Calculated properties

Within PBEsol, ScBr3 (space group Pm-3m) is found to have a volume per atom of 35.6 A^3/atom.
As measured, BaMg2Sb2 (P-3m1) has a volume of 31.92 Å³/atom (diffraction). Within PBEsol, tetragonal BaMg2Sb2 (space group I4/mmm) is found to have a volume per atom of 29.8 A^3/atom.
Within SG4, cubic TiVMoCu (space group F-43m) is found to have a volume per atom of 13.9 A^3/atom.
Within PET-MAD-S 1.6 (machine-learned potential), rhombohedral Mg3CdSe2Te2 (space group R3m) is found to have a volume per atom of 30.4 A^3/atom.
trigonal cadmium bromide (CdBr2) (space group P3m1) was studied in LDA, where its volume per atom equals 27.4 A^3/atom.
rhombohedral Lu2PbI2 (space group R-3m) (ε_biax = -0.75% in the (0001) plane) was studied in optB88-vdW, where its volume per atom equals 34.4 A^3/atom.
Within SCAN+rVV10, ZrIr2Pt (space group Cmmm) is found to have a volume per atom of 15.1 A^3/atom.
tetragonal WRh4 (space group I4/mmm) was studied in HSE06, where its volume per atom equals 14.0 A^3/atom.
HfTiC (space group Pmn21) was studied in HSE06, where its volume per atom equals 14.7 A^3/atom.
cubic LiNiH3 (space group Pm-3m) was studied in HSE06, where its volume per atom equals 6.6 A^3/atom.
Within AM05+U, trigonal Be3Cd3Se2Te4 (space group P3m1) is found to have a volume per atom of 26.3 A^3/atom.
monoclinic InAlBP3 (space group Cm) (ε_[010] = -1.2%, uniaxial) was studied in PBEsol, where its volume per atom equals 18.3 A^3/atom.
As measured, unstrained Ba2ZnWO6 (Fm-3m) has a volume of 13.37 Å³/atom (diffraction). Ba2ZnWO6 (space group Fm-3m) (+3.6% biaxial strain in the (110) plane) was studied in PBEsol, where its volume per atom equals 13.8 A^3/atom.
Experiment gives unstrained AlN (P63mc) a volume of 10.43 Å³/atom (diffraction). Within PBEsol, AlN (space group Fm-3m) (-1.5% biaxial strain in the (111) plane) is found to have a volume per atom of 8.1 A^3/atom.
tetragonal CoMoCu (space group P4/nmm) was studied in r2SCAN, where its volume per atom equals 12.6 A^3/atom.
Within r²SCAN+rVV10, rhombohedral CaNiCu2 (space group R3m) is found to have a volume per atom of 17.2 A^3/atom.